C7H4NiO2S7 (C2/c): theory against experiment

Volume. Calculations give 14.9 Å³/atom with r2SCAN+D3(BJ), 14.78 Å³/atom with optB88-vdW+U, 14.2 Å³/atom with vdW-DF-cx and 14.89 Å³/atom with rVV10. Experiment gives 15.38 Å³/atom (diffraction).